Computed values

Measurements on SnS2 (P-3m1) find a smallest direct gap of 2.88 eV (CdI2 type, single crystal, forbidden direct transitions, optical absorption). PBE+D3(BJ) gives 1T-SnS$_{2}$ a calculated smallest direct gap of 1.722 eV.

In the lab, CuI (F-43m) shows a band gap of 2.95 eV (298 K). PBE0 predicts that wurtzite CuI in P63mc has a calculated smallest direct gap of 2.725 eV.

PBE0 gives CdHgSTe in P3m1, no. 156 (ε_[0001] = -0.5%, uniaxial) a calculated smallest direct gap of 0.492 eV.

GGA-PBE gives ZrSi$_{2}$N$_{4}$ in R3m, no. 160 ((0001) plane strained biaxially by +1.2%) a calculated smallest direct gap of 2.183 eV.

r²SCAN gives CdHg4ZnS6 in Cm a calculated smallest direct gap of 0.420 eV.

GW (G0W0 from PBEsol) predicts that CaSnO$_{3}$ in Pm$\bar{3}$m, no. 221 (at the lattice parameters of CaTiO$_{3}$) has a calculated smallest direct gap of 6.862 eV.

Measurements on unstrained TiO2 (anatase, I41/amd) find a smallest direct gap of 3.5 eV. GGA-PBE predicts that anatase TiO$_{2}$ ((001) plane strained biaxially by -2%) has a calculated smallest direct gap of 2.538 eV.

In the lab, ZnTa2O6 (Pbcn) shows a band gap of 4.36 eV. HSE06@PBE gives trirutile ZnTa$_{2}$O$_{6}$ a calculated smallest direct gap of 4.703 eV.

RPBE predicts that TlScS$_{2}$ in P6$_{3}$/mmc, no. 194 ((0001) plane strained biaxially by -1%) has a calculated smallest direct gap of 1.863 eV.

Experimentally, BeSe (F-43m) has a smallest direct gap of 5.5 eV (zincblende, direct gap at zone centre). HSE gives zincblende BeSe a calculated smallest direct gap of 5.551 eV.

HSE06@PBE gives InGa$_{2}$AlS$_{6}$ in Cm, no. 8 a calculated smallest direct gap of 2.178 eV.

Experiment gives BaSrTi2O6 (alloy, Pm-3m) a smallest direct gap of 3.96 eV (film, optical transmittance). PBE0+D3(BJ)-ATM gives BaSrTi$_{2}$O$_{6}$ in P4mm, no. 99 ((001) plane strained biaxially by -0.8%) a calculated smallest direct gap of 4.133 eV.